DFT (PBE) run on Sc₅N₄P (C2/m), under uniaxial strain of -1% in the [010] direction finished: lattice parameter along the a axis = 10.95 Å, cell length b = 3.209 Å, cell length c = 8.415 Å, density = 3.992 g cm⁻³, mean nearest-neighbor separation = 2.238 Å, shortest center-to-vertex distance in the P coordination polyhedron = 2.545 Å
PET-OMat-S (machine-learned potential) run on NbAsI (Cm) finished: K0 = 27 GPa
r2SCAN meta-GGA run on Al₃B₅N₈ (Pmm2), under 1.5 GPa (remark: doubtful) finished: direction-averaged hole mass mh (harmonic mean) = 1.101 m_e
DFT (PBE) run on WRh₃ (P6₃/mmc), ε_biax = +1% in the (0001) plane finished: N(E) within ~0.2 eV of EF = 0.764 states/eV per atom, strain energy per atom = 4.327 meV/atom, average in-plane normal stress (+ tensile, − compressive) = 4.846 GPa
MS2 run on CaLiAs (P-62m) finished: direction-averaged hole mass mh (harmonic mean) = 0.315 m_e
PW91 run on ZrRuSi₂ (Pmc2₁) finished: N(E) within ~0.2 eV of EF = 0.472 states/eV per atom
MACE-MPA-0 (machine-learned potential) run on Na₂Bi₂O₃Se (Imm2) finished: volume per atom = 21.5 Å3/atom
DFT (PBEsol) run on SnGe (F-43m), -1.5% biaxial strain in the (001) plane finished: volume per atom = 28.0 Å3/atom
DFT (PBEsol) run on CaHgAsI (Pmm2) finished: Voigt–Reuss–Hill shear modulus = 4.35 GPa, isotropic Young's modulus in the Voigt–Reuss–Hill (VRH) scheme = 12.13 GPa
r2SCAN+rVV10 run on B2O3 (R-3c) (remark: doubtful) finished: direction-averaged hole mass mh (harmonic mean) = 1.872 m_e
DFT-LDA run on In4PO4I (C2/m) (remark: doubtful: it includes the strain energy of another functional's geometry) finished: formation energy from the elements = -1.19 eV atom⁻¹
DFT (PBE) run on RbK₂Mn₂F₇ (I4/mmm), +1.5% equibiaxial strain in (001), other strain components zero (remark: not the ground state) finished: magnetization M = 0.83 Bohr magnetons per atom
RPBE run on LiInO₂ (I4₁/amd), ε_biax = +2.4% in the (001) plane finished: strain energy per atom = 6.546 meV/atom, average in-plane normal stress (+ tensile, − compressive) = 3.562 GPa
DFT (PBE) run on Ba2BiTaO6 (R-3), -2% uniaxial strain along [1-100] (remark: doubtful: the cells may differ in a second way, such as a distortion that only some of them made, so their differences needn't come from the stated change) finished: calculated Eg^dir = 2.553 eV; vs measured: Ba2BiTaO6 (R-3): band gap = 3.2 eV (film, 40 nm, optical absorption)
r2SCAN meta-GGA run on CsTlCl₃ (Fm-3m), under uniaxial strain of +1% in the [111] direction finished: calculated energy gap = 1.23 eV; vs measured: unstrained CsTlCl3 (perovskite): optical gap = 2.5 eV (approximate value)
DFT (PBEsol) run on ZrRuCo₅Ge₆ (Cmm2), ε_biax = -3% in the (010) plane finished: N(E) within ~0.4 eV of EF = 0.695 states/eV per atom, strain energy per atom = 33.82 meV/atom, average in-plane normal stress (+ tensile, − compressive) = -14.46 GPa